Calculated properties

| formula | space group | case | experiment | functional | calculated largest spacing between adjacent energy levels near the Fermi level [eV] | calculated E_LUMO − E_HOMO [eV] |
|---|---|---|---|---|---|---|
| MgCdZn4S6 | R3 | neutral S vacancy (next to 1 Cd, 1 Mg and 2 Zn), 48-atom cell | - | HSE06 hybrid DFT | 3.051 | 3.051 |
| MgZn3O4 | Cmcm | neutral O vacancy (site 1 of 2), 32-atom cell | MgZn3O4 (alloy, P63mc): band gap 3.83 eV (film, optical absorption) | HSE06 hybrid DFT | 3.040 | 3.040 |